compound & symmetry & system & theory & remark & result & measured \\
\hline
Ag4 Al3 Ga1 Te12 Zn4 & P1, no. 1 & - & DFT-HSE06 & - & computed E$_g$ 1.29 eV & - \\
alpha-cristobalite silica & - & Au$_\text{Si}$ defect, 6.25% Au & DFT-PBEsol & - & total magnetic moment per cell 1 μB; highest spin magnetic moment among all atomic sites 0.254 μB & - \\
Ba1 La2 Zn3 & P4/mmm, no. 123 & (110) surface, 5.3 Å film & optB88-vdW & doubtful: it includes the strain energy of another functional's geometry & surface energy 1.05 J m⁻² & - \\
Ga1 In3 Se3 Te1 & Cm, no. 8 & Br$_\text{Te}$ defect (next to 3 In), 1 in 6 & rVV10 & - & substitution energy E$_{sub}$ -0.34 eV & - \\
Fe3GeTe2 & P63/mmc & neutral Te vacancy, 36-atom cell, from the pure elements & rVV10 & - & E$_{form}$ 1.71 eV & - \\
InGa2Al3P6 & P-4m2 & neutral Ga-on-Al antisite (site 1 of 2), 24-atom cell, from the pure elements & DFT-r2SCAN & - & E$_{form}$ 0.44 eV & - \\
Ag1 Ni3 Sb1 Sn2 & Cm, no. 8 & - & DFT-HSE06 & - & DOS within ~0.2 eV of E$_F$ 0.304 states/eV per atom & - \\
MgSc2Ru4Al & P4/mmm & neutral Sc-on-Mg antisite, 32-atom cell & optB88-vdW & - & DOS within ~0.4 eV of E$_F$ 0.945 states/eV per atom & - \\
Bi2 Sr6 Zn1 & P-62m, no. 189 & (10-10) surface, 22.9 Å film & MACE-MPA-0 (machine-learned potential) & - & surface energy 0.35 J m⁻² & - \\
Mg6InGa5 & C2/m & (010) surface, 12.9 Å film & DFT-HSE06 & doubtful & DOS within ~0.2 eV of E$_F$ 0.332 states/eV per atom & - \\
Mg4 O5 V1 & I4/m, no. 87 & - & PBEsol+SOC & not the ground state & net magnetization 0.30 Bohr magnetons per atom & - \\
Ba2 Pt5 Si1 & I4mm, no. 107 & In$_\text{Si}$ defect, 1 in 4 & rev-vdW-DF2 & - & DOS within ~0.4 eV of E$_F$ 0.404 states/eV per atom & - \\
Ag2 Cu3 Ir1 Ni1 & Cm, no. 8 & - & DFT-r2SCAN & - & atomic volume 13.4 Å^3/atom & - \\
Ca1 S4 Sn3 & Cmmm, no. 65 & Br$_\text{S}$ defect (next to 2 Ca and 4 Sn), 1 in 16 & DFT-HSE06 & - & computed max. energy gap near E$_F$ 0.274 eV; computed gap between the highest occupied and lowest unoccupied levels 0.000 eV & - \\
CdSiN2 & Pna21 & (010) surface, 16.7 Å film & DFT-HSE06 & - & computed E$_g$^dir 3.010 eV & - \\
As2 Cu3 O8 & P-1, no. 2 & Si$_\text{As}$ defect, 1 in 4 & WC & not the ground state; doubtful: the moment doesn't fit the electron count, so bands are partly filled on this k-mesh & computed max. energy gap near E$_F$ 1.456 eV; computed gap between the highest occupied and lowest unoccupied levels 0.000 eV & - \\
V2Sn & I4/mmm & (101) surface, 6.1 Å film & DFT-HSE06 & - & work function φ 3.54 eV & - \\
RbCl2 & I4/mmm & F substituting for Cl (6-fold site), 1 in 20 & DFT-r2SCAN & - & unit cell dimension a 4.476 Å; c-axis length 20.52 Å; average distance from the dopant site to its nearest neighbor 2.417 Å; ΔV$_{atom}$/V$_{atom}$ -2.923 % & - \\
Ag2 Se3 Sn1 & Cmc2$_1$, no. 36 & (010) surface, 11.0 Å film & r²SCAN+D3(BJ)-ATM & - & CBM depth below vacuum 4.78 eV & - \\
wolframite-type magnesium molybdate & - & Ga$_\text{Mg}$ defect, 1 in 4 & MS-B86bl & - & computed max. energy gap near E$_F$ 2.352 eV; computed gap between the highest occupied and lowest unoccupied levels 0.018 eV & MgMoO4 (C2/m): optical gap = 4.97 eV (the energy at which the edge's Urbach tails converge, from 100 to 500 K, by optical absorption, on a single crystal) \\
As3 Pt2 Sb1 Sr2 & Amm2, no. 38 & - & DFT-r2SCAN & doubtful: the cell and its end members may not have kept one structure & ΔE$_{mix}$ vs. Cmcm SrPtAs$_2$ and Cmcm SrPtSb$_2$ 14.09 meV atom⁻¹ & - \\
Ir3 Ni1 Si2 & Pmc2$_1$, no. 26 & Ga$_\text{Si}$ defect (next to 9 Ir and 1 Ni), 1 in 8 & DFT-HSE06 & - & DOS within ~0.4 eV of E$_F$ 0.397 states/eV per atom & - \\
Ba1 Bi2 Pd4 & P4$_2$/mnm, no. 136 & - & HSE12s & - & DOS within ~0.4 eV of E$_F$ 0.419 states/eV per atom & - \\
Al3 B1 N1 P3 & Cm, no. 8 & (010) surface, 3.5 Å film & DFT-PBEsol & - & ionization potential (IP) 5.79 eV & - \\